Computed values

MACE-MPA-0 (machine-learned potential) predicts that ordered In0.5Al0.5As0.25Sb0.75 (space group R3m, rhombohedral) has a minimum optical phonon frequency ω_min at the Γ point (imaginary modes negative) of 30.49 1/cm.
DFT (r2SCAN) gives ZnAgCd2Ba (space group I4mm, tetragonal) a heat of formation of -0.25 eV per atom.
GW (G0W0@r2SCAN) gives Cd3BeSe4 (space group I-42m, tetragonal) a calculated min. direct gap of 2.219 eV.
As measured, SiC (8-layer polytype, P63mc) at ambient pressure has a volume of 10.34 Å³/atom (diffraction). PET-MAD-S 1.6 (machine-learned potential) predicts that 8H-carborundum (under 6 GPa) has a volume per atom of 10.1 Å³/atom.
DFT (r2SCAN) gives CuCNSe (space group R3m) a directional harmonic mean hole mass ⟨1/mh*⟩⁻¹ of 0.532 mₑ, a modulus of rigidity (Hill average) of 13.87 GPa, a Hill-averaged Young's modulus of 37.73 GPa, an elastic stiffness c11 of 49.87 GPa and an elastic stiffness c12 of 29.29 GPa.
PET-OMat-S (machine-learned potential) predicts that SnZnLiNaSe4 (space group Pc, monoclinic) (remark: without LO-TO splitting) has a highest optical phonon frequency at Γ of 316 1/cm.
DFT-PBEsol predicts that GaNiBa (space group P6_3/mmc, hexagonal) has a heat of formation of -0.22 eV per atom.
r2SCAN+rVV10 predicts that Ti3RuRh2 (space group P4/mmm) has a volume per atom of 14.5 Å³/atom.
TM predicts that AlSc2N3 (space group I4/mmm, tetragonal) (+2% equibiaxial strain in (001)) has a strain energy per atom of 9.834 meV per atom and an avg. in-plane stress (+ = tension) of 7.547 GPa.
mBEEF predicts that InPt5 (space group P-62m, hexagonal) has a volume per atom of 15.4 Å³/atom.
hybrid DFT (HSE06) predicts that AcGaF6 (space group R-3m) (at 16 GPa) has a volume strain εV of -10.83 %.
TM gives CoSn2 (space group I4/mcm) (+1.2% uniaxial strain along [100]) a N(E) within ~0.2 eV of EF of 0.450 states/eV per atom, a strain energy per atom of 1.449 meV per atom and a σ_uniaxial (tensile > 0) of 2.550 GPa.
r2SCAN+SOC predicts that HgNaRbF6 (space group P312, trigonal) has a N(E) within ~0.2 eV of EF of 1.223 states/eV per atom.
DFT-PBEsol gives AlB2N3 (space group P3m1, trigonal) (uniaxially strained by +1% along [11-20]) a calculated bandgap of 2.80 eV.
vdW-DF-C09 predicts that Ca3SeC3 (space group Cmmm) (+1% uniaxial strain along [010]) (remark: without LO-TO splitting) has a highest optical phonon frequency at Γ of 1659 1/cm.
MACE-MPA-0 (machine-learned potential) predicts that Ni4W (space group I4/mmm, tetragonal) (lattice parameters set to WRh4 values) (remark: without LO-TO splitting) has a highest optical phonon frequency at Γ of 146 1/cm.